Simulation summary

LDA predicts that Co2Cu2InAl (space group P-6m2) (remark: doubtful: it includes the strain energy of another functional's geometry) has an E_form of 0.03 eV atom⁻¹. optB88-vdW predicts that LaTaO4 (space group I-4m2, No. 119) (under uniaxial strain of -0.5% in the [110] direction) has a mean atomic volume of 16.5 Å3/atom. Experimentally, unstrained LaTaO4 (Cmc21) has a volume of 13.72 Å³/atom (diffraction). SevenNet-l3i5 (machine-learned potential) gives Ge3Sn (space group P-3m1, No. 164) ((0001) in-plane biaxial strain of +1.6%) an energy relative to the unstrained structure of 3.211 meV atom⁻¹ and a mean in-plane stress σ∥ (positive = tensile) of 1.211 GPa. PET-OMAD-S (machine-learned potential) gives Zn3S2Se (space group Cm, No. 8) (ordered, space group Cm) an E_form of -0.77 eV atom⁻¹. LDA gives Ge5Si (space group Imm2, No. 44) ((001) in-plane biaxial strain of -0.75%) (remark: without LO-TO splitting) a top zone-centre optical mode of 401 1/cm. LDA+U predicts that Rb3CrBr6 (space group I4/mmm, No. 139) has a highest spin magnetic moment among all atomic sites of 3.248 μB. PBE+D3(BJ) predicts that CdI2-type PtSe2 (under 3 GPa pressure) (remark: without LO-TO splitting) has a top zone-centre optical mode of 220 1/cm. revPBE gives Pb2ZrNbO6 (space group Pmm2) an electronic density of states near the Fermi level (within about 0.2 eV) of 0.289 states/eV per atom. r²SCAN gives WP (space group P-6m2, No. 187) a mean atomic volume of 14.5 Å3/atom. In experiments on WP (Pnma), the volume is 14.39 Å³/atom (diffraction). GGA-PBEsol gives FePtNi6 (space group Pmm2) (-1.5% biaxial strain in the (001) plane) an electronic density of states near the Fermi level (within about 0.2 eV) of 1.272 states/eV per atom, a near-EF spin polarization of -71.87 % and a highest spin magnetic moment among all atomic sites of 2.965 μB. r²SCAN predicts that cubic PbZrO3 (space group Pm-3m) has a bulk modulus of 171 GPa. Experimentally, PbZrO3 (orthorhombic (I), Pbam) has a bulk modulus of 154 GPa (K0' fixed at 4, Birch-Murnaghan fit, X-ray diffraction). GGA-PBE gives Pt4Au3 (space group R3m, No. 160) (under uniaxial strain of +1% in the [0001] direction) an electronic density of states near the Fermi level (within about 0.2 eV) of 0.906 states/eV per atom. GGA-PBEsol predicts that cubic SrTiO3 (space group Pm-3m) (remark: without LO-TO splitting) has a top zone-centre optical mode of 535 1/cm. Experimentally, SrTiO3 (Pm-3m) has a highest zone-centre phonon of 544 cm⁻¹ (cubic perovskite, single crystal, 300 K, infrared ellipsometry). optB86b-vdW gives LiGaSe2 (space group Ama2, No. 40) (remark: doubtful: it includes the strain energy of another functional's geometry) an E_form of -0.85 eV atom⁻¹. LDA gives Ni2SiAl (space group P4/mmm, No. 123) an E_form of -0.58 eV atom⁻¹. GGA-PBE predicts that Ni2AlSb (space group P4mm, No. 99) ((100) in-plane biaxial strain of +1.5%) has an electronic density of states near the Fermi level (within about 0.2 eV) of 0.411 states/eV per atom, a ⟨vF⟩ of 4.904 10⁵ m/s and a mean in-plane stress σ∥ (positive = tensile) of 1.182 GPa. TPSS gives In (space group I4_1/amd, No. 141) an electronic density of states near the Fermi level (within about 0.2 eV) of 0.522 states/eV per atom and a ⟨vF⟩ of 13.40 10⁵ m/s. SCAN gives w-BN (space group P63mc) a mean atomic volume of 5.9 Å3/atom. In experiments on BN (F-43m), the volume is 5.91 Å³/atom (diffraction). HSE06@PBE gives monoclinic Na2CO3 a computed band gap Eg of 5.91 eV. AM05 predicts that SrMgO2 (space group P4/mmm, No. 123) has a lowest optical phonon frequency at Γ (imaginary shown as negative) of -235.3 1/cm. CHGNet 0.3.0 (machine-learned potential) gives CdCO3 (space group R-3c) (on the lattice of MnCO3) an elastic modulus C11 of 213.6 GPa, an elastic modulus C12 of 175.9 GPa, an elastic modulus C13 of 143.2 GPa, an elastic modulus C33 of 121.9 GPa and an elastic modulus C44 of 18.15 GPa. GGA-PBE gives In3Al2P2Sb3 (space group Imm2) an E_form of -0.17 eV atom⁻¹. HSE gives HfOF2 (space group P4/mmm, No. 123) (under 3 GPa pressure) a computed band gap Eg of 5.58 eV. PBE0@PBE predicts that stishovite (SiO2) has a computed band gap Eg of 8.26 eV. Experiment gives it an optical gap of 8.75 eV (single crystal, 290 K, optical absorption threshold). GGA-PBEsol predicts that SnGeSi6 (space group Pm, No. 6) (remark: doubtful: the gap is so narrow that the bands may be crossed or inverted) has a computed Eg (direct) of 0.238 eV. r²SCAN predicts that CsRbSn2Br6 (space group P4/mmm, No. 123) ((100) in-plane biaxial strain of +1%) has a mean in-plane stress σ∥ (positive = tensile) of 0.527 GPa. GGA-PBE gives TiTa (space group Cmmm, No. 65) ((010) in-plane biaxial strain of +0.5%) a total density of states (TDOS) at EF of 1.862 states/eV per atom, a ⟨vF⟩ of 3.406 10⁵ m/s, an energy relative to the unstrained structure of 0.460 meV atom⁻¹ and a mean in-plane stress σ∥ (positive = tensile) of 0.939 GPa. r2SCAN+D3(BJ) predicts that WReS4 (space group P2_1/m, No. 11) has a smallest first-neighbour distance of tungsten of 2.386 Å and a longest W bond length in the first coordination shell of 2.755 Å. LDA predicts that PbCdS2 (space group R-3m, No. 166) (with the lattice vectors of PbCdSe2) has a computed band gap Eg of 0.84 eV. GGA-PBEsol gives YGaAl2N4 (space group P-42m, No. 111) (remark: without LO-TO splitting) a top zone-centre optical mode of 694 1/cm. HSE predicts that Ga3AlN4 (space group P3m1, No. 156) has a computed Eg (direct) of 3.435 eV. In the lab, Ga3AlN4 (alloy, P63mc) shows a band gap of 3.95 eV (film, 106 nm, 300 K, spectroscopic ellipsometry). r²SCAN predicts that Al5P4As (space group I-4, No. 82) (under uniaxial strain of +1.2% in the [001] direction) has a mean atomic volume of 21.0 Å3/atom.